optB88-vdW run on ordered In0.5Ga0.5P0.75As0.25 (space group No. 6), +1.5% biaxial strain in the (001) plane finished: total energy per atom referenced to zero strain = 4.331 meV atom⁻¹, average in-plane stress (tensile positive) = 1.779 GPa
DFT-PBEsol run on PuCd3 (space group Pm-3m) (remark: not the ground state) finished: ΔE_f = 0.01 eV per atom
r²SCAN+D3(BJ) run on ordered BCl0.5Br2.5 (space group No. 6), at 1 GPa finished: volume per atom = 27.0 Å³ per atom
DFT-PBEsol run on RuGa2 (space group No. 123) finished: ΔE_f = -0.25 eV per atom; vs measured: RuGa2 (Fddd): formation enthalpy = -123 kJ/mol (powder, high-temperature direct synthesis calorimetry)
DFT-PBEsol run on LaNi4Ge (space group No. 65) finished: D(E) averaged from about 0.2 eV below to about 0.2 eV above E_F = 0.657 states/eV per atom
DFT-PBEsol run on GeSi8C (space group No. 160) finished: bulk modulus = 96 GPa
r²SCAN+SOC run on Cu2CdSnTe4 (space group No. 39) finished: D(E) averaged from about 0.4 eV below to about 0.4 eV above E_F = 0.294 states/eV per atom
hybrid DFT (HSE06) run on SrCd5Bi4 (space group P-3m1), +0.5% uniaxial strain along [11-20] finished: D(E) averaged from about 0.2 eV below to about 0.2 eV above E_F = 0.181 states/eV per atom